Simulation summary

Compound  Symmetry  System  Method  Atomic volume [Å³ per atom]  experiment
BaSr$_{4}$N$_{2}$S$_{2}$  C2/m  -  MACE-MPA-0 (machine-learned potential)  26.9  -
HfTiSe$_{4}$  P2/m  -  LDA  21.5  -
Ti$_{3}$VAl$_{2}$C$_{2}$  P3m1  -  HSE  13.1  -
Nb$_{3}$In  Pm-3n  -  MS-B86bl  18.6  volume = 18.64 Å³/atom (diffraction)
ZrTiRu$_{2}$N$_{4}$  Pmmm  -  SevenNet-l3i5 (machine-learned potential)  10.6  -
Ca$_{2}$PbBr$_{6}$  C2/m  (001)-plane biaxial strain: -1.2%  r²SCAN+D3(BJ)  33.1  -
TiRhCu$_{2}$  P4/nmm  -  LDA  12.7  -
MgHg$_{3}$Se$_{2}$Te$_{2}$  Cmm2  -  PET-OMAD-S (machine-learned potential)  31.0  -
In$_{3}$Al$_{2}$As$_{5}$  R3m  4 GPa  r²SCAN  24.8  -
Ta$_{10}$MoW  C2/m  (001)-plane biaxial strain: +0.75%  HSE  17.8  -
Sn$_{3}$InO  Pm-3m  (001)-plane biaxial strain: +1%  GAM  24.6  -
Zr3GeO8  Pmmm  -  r²SCAN  12.1  Zr3GeO8 (I-42m): volume = 10.91 Å³/atom (diffraction)